| crystal | space group | case | method | remark | result | experiment |
|---|---|---|---|---|---|---|
| MgAu<sub>8</sub> | C2/m, no. 12 | - | r2SCAN meta-GGA | - | density 16.86 g/cm³; energy above competing phases 25 meV/atom; states at Fermi level 0.30 per eV per atom | - |
| CaScPt | I4/mmm | - | r2SCAN meta-GGA | - | magnetic moment 0.00 μB per atom | - |
| Co<sub>2</sub>AlSi<sub>2</sub> | P-3m1, no. 164 | - | r2SCAN meta-GGA | - | density 5.55 g/cm³; cohesive energy 4.93 eV/atom; states at Fermi level 0.28 per eV per atom | - |
| three-coordinated O vacancy next to the Y dopant in HfO<sub>2</sub> (Δμ(O) = −3 eV) | - | - | VASP (PBEsol, Makov-Payne) | - | depth of the first electron 1.30 eV; relaxation energy of the first electron 1.02 eV; correlation energy U 0.713 eV; binding energy 0.765 eV | - |
| Dy6Ni16Si7 | Fm-3m | - | r2SCAN meta-GGA | - | density 8.42 g/cm³; energy above competing phases 209 meV/atom; states at Fermi level 0.56 per eV per atom | - |
| LaRh<sub>3</sub>Si<sub>2</sub> | Imma, no. 74 | - | r2SCAN+rVV10 | - | formation energy -1.12 eV per atom | - |
| Ba<sub>2</sub>Pb<sub>2</sub>Ti<sub>3</sub>O<sub>10</sub> | C2, no. 5 | - | r2SCAN+rVV10 | - | magnetic moment 0.00 μB per atom | - |
| Si: silicon with 3 N added, in charge state +1, structure 584bba | - | - | Our DFT code (PBEsol) | - | energy from the start -2.63 eV | - |
| B2 HfRu | Pm-3m | (210) surface | DFT (PBE) | - | surface energy 2.52 J/m² | - |
| Ag<sub>11</sub>Sb | P-3m1, no. 164 | - | r2SCAN meta-GGA | with spin-orbit coupling | energy above competing phases 31 meV/atom | - |
| La<sub>3</sub>Ni<sub>4</sub> | R-3m, no. 166 | - | DFT (PBE) | - | formation energy -0.31 eV per atom | - |
| K4Mo3O10(OH)2 | P1 | - | r2SCAN meta-GGA | - | electron self-trapping energy 1.82 eV; depth of the self-trapped electron's level 3.56 eV; depth of the level of an electron self-trapped on Mo 3.56 eV | - |
| TmRuSi | P4/nmm, no. 129 | - | r2SCAN meta-GGA | - | density 8.92 g/cm³; energy above competing phases 18 meV/atom; states at Fermi level 0.54 per eV per atom | - |
| Ag<sub>2</sub>SeO<sub>4</sub> | Fd-3m, no. 227 | - | DFT (PBEsol) | - | formation energy -0.41 eV per atom | Ag2SeO4 (Fddd): formation enthalpy = -421 kJ/mol |
| MgIr<sub>5</sub>In<sub>2</sub>B<sub>2</sub> | P4/mbm, no. 127 | - | r2SCAN meta-GGA | - | density 14.89 g/cm³; cohesive energy 5.70 eV/atom; states at Fermi level 0.126 per eV per atom | - |
| ZnInIO<sub>6</sub> | P-31c, no. 163 | - | HSE06 hybrid DFT | - | theoretical least direct gap 2.72 eV | - |
| LaNdThAl<sub>6</sub> | P6mm, no. 183 | - | r2SCAN meta-GGA | - | volume 24.3 Å³ per atom | - |
| GdPtGe | Pnma, no. 62 | - | r2SCAN meta-GGA | - | density 11.89 g/cm³; cohesive energy 5.70 eV/atom; states at Fermi level 0.44 per eV per atom | - |
| MgCr2Ge2 | I4/mmm | - | DFT (PBE) | - | formation energy 0.08 eV per atom | - |
| Ba<sub>2</sub>SrPd<sub>2</sub> (10-11) | R-3, no. 148 | - | r2SCAN meta-GGA | - | surface energy 0.43 J/m² | - |
| Cs2KAlO3 | C2/m | - | r2SCAN meta-GGA | - | hole self-trapping energy 0.73 eV; depth of the self-trapped hole's level 1.82 eV | - |
| C-Ge defect in Ga<sub>30</sub>In<sub>6</sub>N<sub>36</sub> | - | - | HSE06 with charge correction, and PBE+U band edges corrected to HSE06 | - | level above the valence edge 0.4302 eV; luminescence energy 1.84 eV | - |
| SrSnN<sub>2</sub> | R-3m, no. 166 | - | HSE06 hybrid DFT | - | theoretical least direct gap 2.16 eV | - |
| Sr<sub>2</sub>NbMo<sub>3</sub>P<sub>4</sub> (001) | P4<sub>2</sub>/mcm, no. 132 | - | DFT (PBE) | - | work function 1.40 eV | - |
| Th2SbN2 | I4/mmm | - | r2SCAN meta-GGA | - | formation energy -1.75 eV per atom | - |
| B2 RuAl | - | - | r2SCAN meta-GGA | - | magnetic moment 0.00 μB per atom | - |
| Li<sub>2</sub>SnPoO<sub>6</sub> (010) | Pnn2, no. 34 | - | r2SCAN+rVV10 | - | semilocal ionisation energy 8.19 eV; semilocal electron affinity 6.54 eV | - |
| Sr<sub>3</sub>Pd<sub>2</sub>As<sub>2</sub> | Immm, no. 71 | - | r2SCAN meta-GGA | - | formation energy -1.04 eV per atom | - |
| Zr<sub>2</sub>Sb<sub>2</sub>S<sub>7</sub> | P-3m1, no. 164 | - | r2SCAN+rVV10 | - | formation energy -1.07 eV per atom | - |
| PbHfO<sub>4</sub> | Pc, no. 7 | - | r2SCAN+rVV10 | - | density 10.11 g/cm³; energy above competing phases 34 meV/atom; cohesive energy 5.94 eV/atom | - |
| Lu<sub>2</sub>O<sub>2</sub>ICl | P4mm, no. 99 | - | r2SCAN+rVV10 | - | theoretical band gap 3.55 eV | - |
| K<sub>5</sub>Na(IO<sub>3</sub>)<sub>6</sub> | P1, no. 1 | - | r2SCAN meta-GGA | - | volume 17.5 Å³ per atom | - |